DFT results

crystal  space group  system  method  remark  result  experiment
NiCo4Ti  F-43m  -  MACE-MPA-0 (machine-learned potential)  -  longitudinal speed of sound in a polycrystal 6.343 km/s; transverse speed of sound in a polycrystal 3.219 km/s; elastic Debye temperature 469.3 K  -
alpha-cesium perrhenate  I41/amd  at 2 GPa  PBEsol  -  lattice constant a 5.680 Å; lattice constant c 14.40 Å; density 5.479 g/cm³; shortest distance from Cs to its first shell of neighbours 2.977 Å; longest distance from Cs to its first shell of neighbours 2.977 Å; change in volume -8.527 %  CsReO4 (orthorhombic H0_4, Pnma) at ambient pressure: density = 4.99 g/cm³
AuCu3-type Pt3Y  -  -  r2SCAN  -  density of states within about 0.2 eV of the Fermi level 0.702 states/eV per atom  -
C5H5ClIN  P21/m  -0.75% uniaxial strain along [001]  MACE-MPA-0+D3(BJ) (machine-learned potential)  doubtful: it relaxed to a cell whose proportions differ from the given one's by over 8%  volume 14.6 Å³ per atom  unstrained C5H5ClIN (P21/m): volume = 14.63 Å³/atom (295 K, diffraction)
CoRu3V4  P4/mmm  -  SevenNet-0 (machine-learned potential)  -  energy of formation -0.23 eV per atom  -
SrPtGa2Si  I4mm  at 10 GPa  PBEsol  -  volume 17.9 Å³ per atom  -
Al2Co3Mo3  R32  -  RPA@r²SCAN  -  energy of formation 0.00 eV per atom  -
Mn2CuC  R-3m  -  PET-OMat-S (machine-learned potential)  -  bulk modulus 139 GPa  -
Cr2VB4  Immm  -  PBEsol  -  energy of formation -0.67 eV per atom  -
Ir3AgNi  Cm  -  PBEsol  -  mean distance from the Ir site to its 12 nearest neighbours 2.692 Å  -
tetragonal CsAuBr3 perovskite  I4/mmm  -2.4% biaxial strain in the (001) plane  r2SCAN  -  mean electron mass 0.13 electron masses  -
Y2S2Te  Immm  -  PET-OMat-S (machine-learned potential)  -  volume 30.4 Å³ per atom  -
AlCr3N2  P63/mmc  -  LDA  -  net moment 0.72 μB per atom  -
SnBrI  Pnma  +1.5% biaxial strain in the (001) plane, other dimensions held  LDA  -  mean electron mass 0.41 electron masses  -
Sr2Ra2SiGe  P-4m2  -  PET-MAD-S 1.6 (machine-learned potential)  -  bulk modulus 29 GPa  -
silica  P212121  -1% biaxial strain in the (010) plane  r2SCAN  -  volume 14.1 Å³ per atom  unstrained SiO2 (P3121): volume = 12.56 Å³/atom (diffraction)
Ti4PbC2Se  P-6m2  -  PET-MAD-S 1.6 (machine-learned potential)  -  volume 14.6 Å³ per atom  -
InAl5P2As4  P3m1  -1% uniaxial strain along [1-100]  r2SCAN  -  hole mass (harmonic mean over directions) 0.319 m_e; energy relative to the unstrained cell 0.838 meV/atom; uniaxial stress, positive in tension -1.159 GPa  -
Au2Ag5  C2/m  -2% biaxial strain in the (100) plane  PET-OMAD-S (machine-learned potential)  -  volume 16.4 Å³ per atom  -
Al2TeSe2  P1  -  r2SCAN  doubtful  hole mass (harmonic mean over directions) 0.633 m_e  -
RuKO3  P21/c  +1% biaxial strain in the (001) plane  PBEsol  doubtful: two programs disagree under PBEsol  calculated band gap 0.14 eV  -
Se2I  C2/m  -  rev-vdW-DF2  -  volume 31.4 Å³ per atom  -
CuPt5  P-62m  -  MEAM (force field)  -  shear modulus (Hill average) 64.05 GPa; Young's modulus (Hill average) 177.2 GPa; elastic constant C11 352.2 GPa; elastic constant C12 216.3 GPa; elastic constant C13 196.7 GPa; elastic constant C33 346.2 GPa  -
Y4PtAl3  Pmm2  -3% biaxial strain in the (010) plane  r2SCAN  -  volume 23.3 Å³ per atom  -
AgUP2  I4/mmm  -  PBEsol  -  bulk modulus 117 GPa  -
NbTaIn2O8  P2  +2.4% biaxial strain in the (010) plane  PBEsol  -  energy relative to the unstrained cell 11.46 meV/atom; mean in-plane stress, positive in tension 6.522 GPa  -
TlAgO2  R-3m  -  BLYP  -  bulk modulus 73 GPa  -
Mg2Pb5Se2Te5  R3m  -  PBEsol  -  volume 29.7 Å³ per atom  -
AlIn2SbAs2  Imm2  -  PBEsol  -  bulk modulus 55 GPa  -
TiRuCu  Cmcm  -  r2SCAN  -  energy of formation -0.39 eV per atom  -
Co2Al2Sn  P-3m1  on the lattice of Co2Al2Ge  HSE06  -  density of states within about 0.2 eV of the Fermi level 0.365 states/eV per atom  -
K3OsS4  I4/mmm  -  PBEsol  -  energy of formation -0.52 eV per atom  -